CaAl2ThO6 (space group P21/m), temperature: 300 by Boltzmann equation in PET-MAD, on a structure that the potential relaxed and DFT didn't -> mean lattice thermal conductivity at 300 K by the Boltzmann equation in a learned potential 5.77 W/(m K), lattice thermal conductivity in its best direction at 300 K by the Boltzmann equation in a learned potential 6.26 W/(m K), lattice thermal conductivity in its worst direction at 300 K by the Boltzmann equation in a learned potential 5.24 W/(m K), ratio of the best direction's lattice thermal conductivity to the worst's at 300 K by the Boltzmann equation in a learned potential 1.19, mean lattice thermal conductivity with one isotope of each element at 300 K by the Boltzmann equation in a learned potential 5.78 W/(m K), mean width of the phonons, as a share of their frequency, at 300 K by the Boltzmann equation in a learned potential 2.3 %
DyScOS₂ (space group P4/nmm), temperature: 300 by Boltzmann equation in PET-OMat, on a structure that the potential relaxed and DFT didn't -> mean lattice thermal conductivity at 300 K by the Boltzmann equation in a learned potential 5.36 W/(m K), lattice thermal conductivity in its best direction at 300 K by the Boltzmann equation in a learned potential 7.59 W/(m K), lattice thermal conductivity in its worst direction at 300 K by the Boltzmann equation in a learned potential 0.89 W/(m K), ratio of the best direction's lattice thermal conductivity to the worst's at 300 K by the Boltzmann equation in a learned potential 8.53, mean lattice thermal conductivity with one isotope of each element at 300 K by the Boltzmann equation in a learned potential 5.38 W/(m K), mean width of the phonons, as a share of their frequency, at 300 K by the Boltzmann equation in a learned potential 2.1 %
La₂CeO₅ (space group Imm2), temperature: 300 by Boltzmann equation in PET-OMat, on a structure that the potential relaxed and DFT didn't -> mean lattice thermal conductivity at 300 K by the Boltzmann equation in a learned potential 3.40 W/(m K), lattice thermal conductivity in its best direction at 300 K by the Boltzmann equation in a learned potential 3.66 W/(m K), lattice thermal conductivity in its worst direction at 300 K by the Boltzmann equation in a learned potential 2.90 W/(m K), ratio of the best direction's lattice thermal conductivity to the worst's at 300 K by the Boltzmann equation in a learned potential 1.27, mean lattice thermal conductivity with one isotope of each element at 300 K by the Boltzmann equation in a learned potential 3.40 W/(m K), mean width of the phonons, as a share of their frequency, at 300 K by the Boltzmann equation in a learned potential 3.6 %
Cs2CaSnO4 (space group P21/m), temperature: 300 by Boltzmann equation in PET-MAD, on a structure that the potential relaxed and DFT didn't -> mean lattice thermal conductivity at 300 K by the Boltzmann equation in a learned potential 1.10 W/(m K), lattice thermal conductivity in its best direction at 300 K by the Boltzmann equation in a learned potential 1.21 W/(m K), lattice thermal conductivity in its worst direction at 300 K by the Boltzmann equation in a learned potential 0.90 W/(m K), ratio of the best direction's lattice thermal conductivity to the worst's at 300 K by the Boltzmann equation in a learned potential 1.34, mean lattice thermal conductivity with one isotope of each element at 300 K by the Boltzmann equation in a learned potential 1.10 W/(m K), mean width of the phonons, as a share of their frequency, at 300 K by the Boltzmann equation in a learned potential 4.6 %
Ac₆MoO₁₂ (space group R-3), temperature: 300 by Boltzmann equation in PET-MAD, on a structure that the potential relaxed and DFT didn't -> mean lattice thermal conductivity at 300 K by the Boltzmann equation in a learned potential 3.14 W/(m K), lattice thermal conductivity in its best direction at 300 K by the Boltzmann equation in a learned potential 3.65 W/(m K), lattice thermal conductivity in its worst direction at 300 K by the Boltzmann equation in a learned potential 2.88 W/(m K), ratio of the best direction's lattice thermal conductivity to the worst's at 300 K by the Boltzmann equation in a learned potential 1.27, mean lattice thermal conductivity with one isotope of each element at 300 K by the Boltzmann equation in a learned potential 3.14 W/(m K), mean width of the phonons, as a share of their frequency, at 300 K by the Boltzmann equation in a learned potential 3.7 %
KNaO (space group P4/nmm), temperature: 300 by Boltzmann equation in PET-MAD (on a structure that the potential relaxed and DFT didn't) -> mean lattice thermal conductivity at 300 K by the Boltzmann equation in a learned potential 2.00 W/(m K), lattice thermal conductivity in its best direction at 300 K by the Boltzmann equation in a learned potential 2.30 W/(m K), lattice thermal conductivity in its worst direction at 300 K by the Boltzmann equation in a learned potential 1.40 W/(m K), ratio of the best direction's lattice thermal conductivity to the worst's at 300 K by the Boltzmann equation in a learned potential 1.64, mean lattice thermal conductivity with one isotope of each element at 300 K by the Boltzmann equation in a learned potential 2.00 W/(m K), mean width of the phonons, as a share of their frequency, at 300 K by the Boltzmann equation in a learned potential 6.4 %
YZnAlC₂ (space group P3m1), temperature: 300 by Boltzmann equation in PET-MAD, on a structure that the potential relaxed and DFT didn't -> mean lattice thermal conductivity at 300 K by the Boltzmann equation in a learned potential 19.44 W/(m K), lattice thermal conductivity in its best direction at 300 K by the Boltzmann equation in a learned potential 21.31 W/(m K), lattice thermal conductivity in its worst direction at 300 K by the Boltzmann equation in a learned potential 15.71 W/(m K), ratio of the best direction's lattice thermal conductivity to the worst's at 300 K by the Boltzmann equation in a learned potential 1.36, mean lattice thermal conductivity with one isotope of each element at 300 K by the Boltzmann equation in a learned potential 20.37 W/(m K), mean width of the phonons, as a share of their frequency, at 300 K by the Boltzmann equation in a learned potential 0.9 %
NaCoO2 (space group P63/mmc), temperature: 300 by Boltzmann equation in PET-MAD, on a structure that the potential relaxed and DFT didn't -> mean lattice thermal conductivity at 300 K by the Boltzmann equation in a learned potential 34.78 W/(m K), lattice thermal conductivity in its best direction at 300 K by the Boltzmann equation in a learned potential 47.84 W/(m K), lattice thermal conductivity in its worst direction at 300 K by the Boltzmann equation in a learned potential 8.65 W/(m K), ratio of the best direction's lattice thermal conductivity to the worst's at 300 K by the Boltzmann equation in a learned potential 5.53, mean lattice thermal conductivity with one isotope of each element at 300 K by the Boltzmann equation in a learned potential 34.80 W/(m K), mean width of the phonons, as a share of their frequency, at 300 K by the Boltzmann equation in a learned potential 0.8 % [experiment: NaCoO2 (R-3m): thermal conductivity 37 W/(m K) (in the basal plane, 300 K)]
ilmenite-type ZnTiO₃ (space group R-3), temperature: 300, grain: 20 by Boltzmann equation in PET-MAD, on a structure that the potential relaxed and DFT didn't -> mean lattice thermal conductivity at 300 K by the Boltzmann equation in a learned potential 5.90 W/(m K), lattice thermal conductivity in its best direction at 300 K by the Boltzmann equation in a learned potential 6.07 W/(m K), lattice thermal conductivity in its worst direction at 300 K by the Boltzmann equation in a learned potential 5.58 W/(m K), ratio of the best direction's lattice thermal conductivity to the worst's at 300 K by the Boltzmann equation in a learned potential 1.09, mean lattice thermal conductivity with one isotope of each element at 300 K by the Boltzmann equation in a learned potential 5.96 W/(m K), mean width of the phonons, as a share of their frequency, at 300 K by the Boltzmann equation in a learned potential 3.3 %
BiAl₂Te₂ (space group P-3m1), temperature: 300 by Boltzmann equation in PET-MAD (on a structure that the potential relaxed and DFT didn't) -> mean lattice thermal conductivity at 300 K by the Boltzmann equation in a learned potential 7.60 W/(m K), lattice thermal conductivity in its best direction at 300 K by the Boltzmann equation in a learned potential 11.30 W/(m K), lattice thermal conductivity in its worst direction at 300 K by the Boltzmann equation in a learned potential 0.20 W/(m K), ratio of the best direction's lattice thermal conductivity to the worst's at 300 K by the Boltzmann equation in a learned potential 61.89, mean lattice thermal conductivity with one isotope of each element at 300 K by the Boltzmann equation in a learned potential 8.20 W/(m K), mean width of the phonons, as a share of their frequency, at 300 K by the Boltzmann equation in a learned potential 0.8 %
Na₃AgSn₂O₆ (space group C2/m), temperature: 300 by Boltzmann equation in PET-MAD, on a structure that the potential relaxed and DFT didn't -> mean lattice thermal conductivity at 300 K by the Boltzmann equation in a learned potential 2.50 W/(m K), lattice thermal conductivity in its best direction at 300 K by the Boltzmann equation in a learned potential 3.37 W/(m K), lattice thermal conductivity in its worst direction at 300 K by the Boltzmann equation in a learned potential 1.61 W/(m K), ratio of the best direction's lattice thermal conductivity to the worst's at 300 K by the Boltzmann equation in a learned potential 2.09, mean lattice thermal conductivity with one isotope of each element at 300 K by the Boltzmann equation in a learned potential 2.51 W/(m K), mean width of the phonons, as a share of their frequency, at 300 K by the Boltzmann equation in a learned potential 4.2 %
BiTaO₄ (space group P2/c), temperature: 300 by Boltzmann equation in PET-OMAD (on a structure that the potential relaxed and DFT didn't) -> mean lattice thermal conductivity at 300 K by the Boltzmann equation in a learned potential 2.60 W/(m K), lattice thermal conductivity in its best direction at 300 K by the Boltzmann equation in a learned potential 3.30 W/(m K), lattice thermal conductivity in its worst direction at 300 K by the Boltzmann equation in a learned potential 1.90 W/(m K), ratio of the best direction's lattice thermal conductivity to the worst's at 300 K by the Boltzmann equation in a learned potential 1.70, mean lattice thermal conductivity with one isotope of each element at 300 K by the Boltzmann equation in a learned potential 2.60 W/(m K), mean width of the phonons, as a share of their frequency, at 300 K by the Boltzmann equation in a learned potential 4.1 %
half-Heusler VRuSb (space group F-43m), temperature: 300 by Boltzmann equation in PET-MAD, on a structure that the potential relaxed and DFT didn't -> mean lattice thermal conductivity at 300 K by the Boltzmann equation in a learned potential 12.16 W/(m K), lattice thermal conductivity in its best direction at 300 K by the Boltzmann equation in a learned potential 12.16 W/(m K), lattice thermal conductivity in its worst direction at 300 K by the Boltzmann equation in a learned potential 12.16 W/(m K), ratio of the best direction's lattice thermal conductivity to the worst's at 300 K by the Boltzmann equation in a learned potential 1.00, mean lattice thermal conductivity with one isotope of each element at 300 K by the Boltzmann equation in a learned potential 12.36 W/(m K), mean width of the phonons, as a share of their frequency, at 300 K by the Boltzmann equation in a learned potential 0.8 %
H-LaBO₃, temperature: 300 by Boltzmann equation in PET-MAD (on a structure that the potential relaxed and DFT didn't) -> mean lattice thermal conductivity at 300 K by the Boltzmann equation in a learned potential 1.90 W/(m K), lattice thermal conductivity in its best direction at 300 K by the Boltzmann equation in a learned potential 2.60 W/(m K), lattice thermal conductivity in its worst direction at 300 K by the Boltzmann equation in a learned potential 1.30 W/(m K), ratio of the best direction's lattice thermal conductivity to the worst's at 300 K by the Boltzmann equation in a learned potential 2.06, mean lattice thermal conductivity with one isotope of each element at 300 K by the Boltzmann equation in a learned potential 2.00 W/(m K), mean width of the phonons, as a share of their frequency, at 300 K by the Boltzmann equation in a learned potential 7.7 %
SrCu₂O₂ (space group I4₁/amd), temperature: 300 by Boltzmann equation in PET-MAD, on a structure that the potential relaxed and DFT didn't -> mean lattice thermal conductivity at 300 K by the Boltzmann equation in a learned potential 2.29 W/(m K), lattice thermal conductivity in its best direction at 300 K by the Boltzmann equation in a learned potential 2.31 W/(m K), lattice thermal conductivity in its worst direction at 300 K by the Boltzmann equation in a learned potential 2.28 W/(m K), ratio of the best direction's lattice thermal conductivity to the worst's at 300 K by the Boltzmann equation in a learned potential 1.01, mean lattice thermal conductivity with one isotope of each element at 300 K by the Boltzmann equation in a learned potential 2.30 W/(m K), mean width of the phonons, as a share of their frequency, at 300 K by the Boltzmann equation in a learned potential 6.2 %
Au₂ScInS₄ (space group P2/m), temperature: 300 by Boltzmann equation in PET-MAD (on a structure that the potential relaxed and DFT didn't) -> mean lattice thermal conductivity at 300 K by the Boltzmann equation in a learned potential 7.00 W/(m K), lattice thermal conductivity in its best direction at 300 K by the Boltzmann equation in a learned potential 11.40 W/(m K), lattice thermal conductivity in its worst direction at 300 K by the Boltzmann equation in a learned potential 4.20 W/(m K), ratio of the best direction's lattice thermal conductivity to the worst's at 300 K by the Boltzmann equation in a learned potential 2.70, mean lattice thermal conductivity with one isotope of each element at 300 K by the Boltzmann equation in a learned potential 7.00 W/(m K), mean width of the phonons, as a share of their frequency, at 300 K by the Boltzmann equation in a learned potential 2.0 %